Q: What does DFT (r2SCAN) give for intermetallic Sc₂OsNi (space group #123) (remark: doubtful)?
A: The density of states within about 0.2 eV of the Fermi level is 0.337 states/eV per atom.

Task: estimate the DFT (LDA) result for argyrodite Li₆PO₅Cl (remark: doubtful).
Answer: hole mass (harmonic mean over directions) 2.581 m_e

Q: What does MACE-MPA-0 (machine-learned potential) give for intermetallic CrNb₄ (space group #87)?
A: The formation energy is 0.05 eV per atom.

Q: What does PBEsol+DMFT give for Y2Fe3Al (space group R-3m)?
A: The calculated band gap is 0.00 eV.

Task: estimate the PET-OMat-S (machine-learned potential) result for RuCs₂Cl₅Br (space group #107) (-0.75% uniaxial deformation along [100]).
Answer: volume 33.1 Å³ per atom

Q: What does BLYP give for the yttrium scandium indium arsenide YSc₂InAs (space group #123)?
A: The volume is 28.1 Å³ per atom.

Q: What does DFT (PBEsol) give for PbCd2SnSe4 (space group Pmm2)?
A: The volume is 24.9 Å³ per atom.

Q: What does DFT (r2SCAN) give for BaCu2Sb2 (space group P4/nmm)?
A: The volume is 23.6 Å³ per atom.

Task: estimate the PBEsol+DMFT result for intermetallic HfNi₄Au (space group #216).
Answer: calculated band gap 0.00 eV

Task: estimate the CAM-B3LYP result for the magnesium vanadium oxide MgV₂O₄ (space group #141) (pressurized to 5 GPa).
Answer: largest spin moment on one atom 1.800 μB
Measurements on MgV2O4 (I41/amd) at ambient pressure find an ordered moment of 0.7 μB (for V, neutron diffraction).

Task: estimate the DFT (r2SCAN) result for Al₄SiO₈ (space group #12) (-3.6% (001) biaxial strain).
Answer: hole mass (harmonic mean over directions) 3.599 m_e and mean in-plane stress, positive in tension -14.38 GPa

Task: estimate the DFT (PBEsol) result for the scandium aluminum nitride ScAl₄N₅ (space group #71) (remark: without LO-TO splitting).
Answer: highest zone-center phonon frequency 785 cm⁻¹

Task: estimate the BLYP result for MgCdZnSe3 (space group P63mc).
Answer: hole mass (harmonic mean over directions) 0.335 m_e

Q: What does PET-MAD-S 1.6 (machine-learned potential) give for the lanthanum scandium antimonide La₅ScSb₆ (space group #12)?
A: The lowest optical phonon at the zone centre (negative if imaginary) is 60.12 cm⁻¹.

Q: What does BLYP give for intermetallic Mg₂Sc₂Ti (space group #139) ([001], [110] shear strain component = +2.25%)?
A: The density of states within about 0.2 eV of the Fermi level is 0.888 states/eV per atom.

Task: estimate the DFT (r2SCAN) result for the hafnium zirconium palladium sulfide HfZrPdS₆ (space group #1) (+1% (010) biaxial strain) (remark: doubtful).
Answer: mean electron effective mass 0.59 electron masses

Q: What does hybrid DFT (HSE06) give for Al₃PAs₂ (space group #119) (at the lattice parameters of Ga₃PAs₂)?
A: The calculated band gap is 2.13 eV.

Q: What does hybrid DFT (HSE06) give for the lanthanum gold oxide LaAuO₂ (space group #58) (+1.5% (010) biaxial strain) (remark: doubtful)?
A: The hole mass (harmonic mean over directions) is 0.728 m_e.

Task: estimate the MACE-MPA-0 (machine-learned potential) result for Ta3Ti5 (space group R32) (remark: without LO-TO splitting).
Answer: highest zone-center phonon frequency 229 cm⁻¹

Task: estimate the PET-OMat-S+D3(BJ) (machine-learned potential) result for CTe2 (space group Pbcn) (at 1 GPa).
Answer: lowest optical phonon at the zone centre (negative if imaginary) 20.18 cm⁻¹

Task: estimate the DFT (PBEsol) result for Hf5MoNi4 (space group P4/mmm).
Answer: bulk modulus 164 GPa

Task: estimate the PBEsol+SOC result for intermetallic FePt (space group #166).
Answer: net magnetic moment 1.53 μB per atom
When FePt (P4/mmm) is measured, the saturation moment per atom is 1.7 μB (magnetization).

Q: What does DFT (LDA) give for intermetallic TaIr (space group #63) (remark: doubtful: it includes the strain energy of another functional's geometry)?
A: The formation energy is -0.53 eV per atom.

Task: estimate the PET-MAD-S 1.6 (machine-learned potential) result for Zr₃SiP (space group #63) (remark: doubtful: it relaxed to a cell whose proportions differ from the given one's by over 8%).
Answer: shear modulus (Hill average) 57.37 GPa, Young's modulus (Hill average) 148.3 GPa, Poisson's ratio (Hill average) 0.293, longitudinal speed of sound in a polycrystal 5.949 km/s, transverse speed of sound in a polycrystal 3.219 km/s and elastic Debye temperature 394.3 K